Simulation summary

* monoclinic In$_3$Al$_3$N$_5$P (Cm, monoclinic), neutral N vacancy ($\mathrm{V_{N}}$) (site 1 of 5), 36 atoms/cell: DFT-HSE06 calculated gap between the highest occupied and lowest unoccupied levels 0.000 eV
* hexagonal intermetallic RhCo$_3$ (P6$_3$/mmc, hexagonal), Ir substituting for Co ($\mathrm{Ir_{Co}}$), substituted fraction x = 1/18: DFT-HSE06 DOS near E$_F$ (about ±0.4 eV) 0.410 states/eV per atom, DOS spin polarization near E$_F$ -41.52 %, net spin magnetization integrated over the cell 40.37 μB, largest local magnetic moment (spin contribution) 2.226 μB
* Cu3Au-type PtCu$_3$, Re substituting for Pt ($\mathrm{Re_{Pt}}$), substituted fraction x = 1/8: r²SCAN+SOC DOS near E$_F$ (about ±0.4 eV) 0.515 states/eV per atom
* FePt3 (P63/mmc): PBEsol+DMFT maximum long-time d-shell magnetic moment in the paramagnetic phase 2.892 μB, max. d-shell μ$_{inst}$ 3.036 μB
* tetragonal barium cobalt germanide BaCoGe (P4/nmm, tetragonal): PET-OMat-S (machine-learned potential) C$_{11}$ 59.02 GPa, C$_{12}$ -6.74 GPa, C$_{13}$ -2.51 GPa, C$_{33}$ -1.33 GPa, C$_{44}$ -0.33 GPa
* WCo2Ni (I-4m2), (100) surface, 7.1 Å film: DFT-PBEsol work function Φ 4.85 eV
* triclinic Pb$_7$S$_2$Se$_2$Te$_3$(110) surface (P$\bar{1}$, triclinic), 8.5 Å thick layer: r²SCAN+rVV10 CBM depth below vacuum 3.79 eV
* cubic intermetallic CaPtPdIn (F$\bar{4}$3m, cubic), Hf substituting for Ca ($\mathrm{Hf_{Ca}}$), substituted fraction x = 1/8: OFR2 (remark: doubtful: it includes the strain energy of another functional's geometry) ΔE$_{sub}$ -1.10 eV
* trigonal intermetallic CaScPt$_2$Ga$_2$(11$\bar{2}$0) surface (P$\bar{3}$m1, trigonal), 8.7 Å thick layer: r²SCAN+SOC (remark: doubtful: it includes the strain energy of another functional's geometry) surface energy 1.43 J/m^2
* wolframite-type NiMoO$_4$: GAM (remark: not the ground state) largest local magnetic moment (spin contribution) 1.504 μB [lab value: NiMoO4 (C2/m): ordered moment 1.62 μB (for Ni, 1.5 K, neutron powder diffraction)]
* monoclinic In$_3$PAs$_2$ (Pm, monoclinic), Ge substituting for P ($\mathrm{Ge_{P}}$) (site 1 of 2), substituted fraction x = 1/4: DFT (LDA) (remark: doubtful: it includes the strain energy of another functional's geometry) ΔE$_{sub}$ 1.19 eV
* tetragonal Ag$_2$HgSiSe$_4$(100) surface (I$\bar{4}$2m, tetragonal), 11.7 Å thick layer: DFT-PBEsol surface energy 0.40 J/m^2
* orthorhombic intermetallic Ru$_2$AgCu$_3$(010) surface (Amm2, orthorhombic), 6.3 Å thick layer: SevenNet-0 (machine-learned potential) surface energy 1.71 J/m^2
* tetragonal intermetallic Mg$_2$ScCu(100) surface (I4/mmm, tetragonal), 4.5 Å thick layer: DFT-r2SCAN DOS near E$_F$ (about ±0.2 eV) 0.758 states/eV per atom
* rhombohedral intermetallic SrAgBi(11$\bar{2}$0) surface (R$\bar{3}$m, rhombohedral), 7.5 Å thick layer: BLYP DOS near E$_F$ (about ±0.2 eV) 0.351 states/eV per atom
* tetragonal intermetallic AgCu$_4$(100) surface (P4/nmm, tetragonal), 10.8 Å thick layer: EAM (force field) surface energy 1.29 J/m^2